## SnCaO₃ [Pnma, orthorhombic]
hybrid DFT (HSE06) results
calculated VBM–CBM gap: 4.19 eV
lab value: band gap 4.4 eV (powder, diffuse reflectance)

## Cs₂SiAs₂(001) slab [Ibam, orthorhombic], atoms: as cut
r2SCAN+rVV10 results
semilocal ionisation potential IP = E_vac − EV: 3.78 eV
electron affinity (semilocal DFT): 2.40 eV

## BeCo₃Si₂P₂ [R3̄m, rhombohedral]
DFT (r2SCAN) results
volume: 11.4 Å³/atom

## UBaP₂ [R3̄m, rhombohedral]
hybrid DFT (HSE06) results
calculated VBM–CBM gap: 0.00 eV

## IrW₃B₃(010) slab [Cmcm, orthorhombic]
DFT (r2SCAN) results
surface energy σ: 3.01 J m⁻²

## V₂CoO₄ [Fd3̄m, cubic]
DFT (r2SCAN) results
volume: 10.4 Å³/atom

## B₂TeO₆ [P1̄, triclinic]
r2SCAN+rVV10 results
net magnetic moment μ: 0.00 μB per atom

## LiRbSe [P4/nmm, tetragonal]
hybrid DFT (HSE06) results
calculated VBM–CBM gap: 3.37 eV